First-principles data

We ran PET-MAD-S 1.6 (machine-learned potential) on Zr2SeS (Imm2) and found that its shear modulus (Hill average) is 80.84 GPa, its Young's modulus (Hill average) is 198.6 GPa, its Poisson's ratio (Hill average) is 0.228, its longitudinal speed of sound in a polycrystal is 6.013 km/s, its transverse speed of sound in a polycrystal is 3.569 km/s and its elastic Debye temperature is 439.4 K.
We ran PET-OMAD-S+D3(BJ) (machine-learned potential) on CuAu-ordered Ga2AsSb and found that its shear modulus (Hill average) is 33.96 GPa, its Young's modulus (Hill average) is 86.13 GPa, its elastic constant C11 is 112.0 GPa, its elastic constant C12 is 25.93 GPa, its elastic constant C13 is 47.60 GPa and its elastic constant C33 is 90.78 GPa.
When Si is calculated with DFT (r2SCAN), the shear modulus (Hill average) is 69.40 GPa, the Young's modulus (Hill average) is 168.0 GPa, the elastic constant C11 is 168.0 GPa, the elastic constant C12 is 60.98 GPa and the elastic constant C44 is 82.57 GPa. Experiment gives it a shear modulus of 65.97 GPa (298 K), a Young's modulus of 160 GPa (diamond), a C11 of 166 GPa (diamond, ultrasonic wave propagation), a C12 of 64 GPa (cubic, single crystal, 298 K, adiabatic) and a C44 of 79.5 GPa (cubic, single crystal, 298 K, picosecond acoustics).
When In2PSb (P-4m2) is calculated with SevenNet-l3i5 (machine-learned potential), the shear modulus (Hill average) is 20.24 GPa, the Young's modulus (Hill average) is 52.70 GPa, the elastic constant C11 is 72.17 GPa, the elastic constant C12 is 24.29 GPa, the elastic constant C13 is 34.39 GPa and the elastic constant C33 is 69.13 GPa.
We ran PET-OMat-S+D3(BJ) (machine-learned potential) on In3GaSe2S2 (P3m1) and found that its shear modulus (Hill average) is 16.35 GPa, its Young's modulus (Hill average) is 41.44 GPa, its elastic constant C11 is 74.29 GPa, its elastic constant C12 is 22.62 GPa, its elastic constant C13 is 12.91 GPa and its elastic constant C33 is 38.72 GPa.
We ran MEAM (force field) on tetrataenite (NiFe) and found that its shear modulus (Hill average) is 70.91 GPa, its Young's modulus (Hill average) is 188.0 GPa, its elastic constant C11 is 332.9 GPa, its elastic constant C12 is 90.91 GPa, its elastic constant C13 is 111.0 GPa and its elastic constant C33 is 325.6 GPa.
When Ge3Si3N8 (R3) is calculated with PET-OMAD-S (machine-learned potential), the shear modulus (Hill average) is 116.0 GPa, the Young's modulus (Hill average) is 296.7 GPa, the elastic constant C11 is 411.6 GPa, the elastic constant C12 is 143.1 GPa, the elastic constant C13 is 112.9 GPa and the elastic constant C33 is 448.0 GPa.
We ran r²SCAN+rVV10 on YN (P63/mmc) (started as P63/mmc) and found that its shear modulus (Hill average) is 54.29 GPa, its Young's modulus (Hill average) is 144.2 GPa, its energy relative to the rocksalt structure is 130.2 meV/atom and its Poisson's ratio (Hill average) is 0.329.
When Ti2GaSi (P6_3/mmc) is calculated with PET-OMAD-S (machine-learned potential), the shear modulus (Hill average) is 21.67 GPa, the Young's modulus (Hill average) is 60.76 GPa, the elastic constant C11 is 102.5 GPa, the elastic constant C12 is 99.94 GPa, the elastic constant C13 is 98.10 GPa and the elastic constant C33 is 159.0 GPa.
When BaMgS2 (R-3m) is calculated with MACE-MPA-0 (machine-learned potential), the shear modulus (Hill average) is 20.34 GPa, the Young's modulus (Hill average) is 54.04 GPa, the elastic constant C11 is 73.39 GPa, the elastic constant C12 is 46.95 GPa, the elastic constant C13 is 34.58 GPa and the elastic constant C33 is 94.33 GPa.
We ran PET-OMat-S (machine-learned potential) on FeIrNi2 (P-3m1) and found that its shear modulus (Hill average) is 88.82 GPa, its Young's modulus (Hill average) is 234.0 GPa, its elastic constant C11 is 355.0 GPa, its elastic constant C12 is 162.3 GPa, its elastic constant C13 is 133.8 GPa and its elastic constant C33 is 355.0 GPa.
When CuNi3Al4 (P4/mmm) is calculated with SevenNet-0 (machine-learned potential), the shear modulus (Hill average) is 32.91 GPa, the Young's modulus (Hill average) is 91.59 GPa, the elastic constant C11 is 174.2 GPa, the elastic constant C12 is 131.2 GPa, the elastic constant C13 is 124.1 GPa and the elastic constant C33 is 161.4 GPa.